Computed values

In2Ga2Te5S (space group Cm) / r2SCAN+D3(BJ) / atomic volume 30.7 Å³ per atom
Au5Al (space group P-62m) / r2SCAN+SOC / atomic volume 16.9 Å³ per atom
CdMg2S2Se (space group R3m), at 8 GPa / PET-OMat-S+D3(BJ) (machine-learned potential) / atomic volume 21.7 Å³ per atom
LaGaAl (space group P-6m2) / vdW-DF3-opt1 / atomic volume 24.0 Å³ per atom
AuCu2Zn (space group I-4m2) / r2SCAN / atomic volume 13.5 Å³ per atom
Mg3SSe2 (space group Immm), +1% (001) biaxial strain / r2SCAN+rVV10 / atomic volume 19.6 Å³ per atom
Ruddlesden–Popper Sr3Ti2O7 (space group I4/mmm), +0.8% (001) biaxial strain / LDA / atomic volume 12.6 Å³ per atom [measured: unstrained Sr3Ti2O7 (I4/mmm): volume 12.92 Å³/atom (diffraction)]
Li2MgCdP2 (space group P-4m2) / PET-MAD-S 1.6+D3(BJ) (machine-learned potential) / atomic volume 17.9 Å³ per atom
B4N3P (space group Cm), -1% (001) biaxial strain / r2SCAN / atomic volume 7.2 Å³ per atom
HfGaAl2 (space group P4/mmm) / PET-OMat-S (machine-learned potential) / atomic volume 17.1 Å³ per atom
CdSiF6 (space group R-3) / SevenNet-0 (machine-learned potential) / atomic volume 13.6 Å³ per atom
CrB-type YSi, -1.6% [100] uniaxial strain / PBEsol / atomic volume 20.9 Å³ per atom
Ta2Ti2GeSi (space group P4mm) / HISS+SOC / atomic volume 15.6 Å³ per atom
RbKMg2Sb2 (space group P4mm) / r2SCAN+D3(BJ) / atomic volume 32.3 Å³ per atom
MgAl2Te4 (space group I422) / PBEsol / atomic volume 28.8 Å³ per atom
Zn3HgS2Se2 (space group C2) / MACE-MPA-0 (machine-learned potential) / atomic volume 23.5 Å³ per atom
Sc3Tl2InSe6 (space group C2/m) / PET-MAD-S 1.6 (machine-learned potential) / atomic volume 26.0 Å³ per atom
Sr2ZnSbAs (space group Cmc21) / PET-OMat-S+D3(BJ) (machine-learned potential) / atomic volume 29.1 Å³ per atom
Cu2ZnSiSe2Te2 (space group Fmm2) / HISS / atomic volume 23.9 Å³ per atom
ScInAl2N4 (space group C2/m), +2% (001) biaxial strain / MACE-MPA-0 (machine-learned potential) / atomic volume 10.6 Å³ per atom
PdInNiSn2 (space group P3m1) / optB86b-vdW / atomic volume 19.8 Å³ per atom
Sc2ZrAuCu2Al3 (space group Amm2) / AM05 / atomic volume 17.0 Å³ per atom
ordered Hf0.5Zr1.5Pd (space group P4mm) / HSE06 / atomic volume 19.9 Å³ per atom
HfPdCuIn (space group F-43m) / PBEsol / atomic volume 16.5 Å³ per atom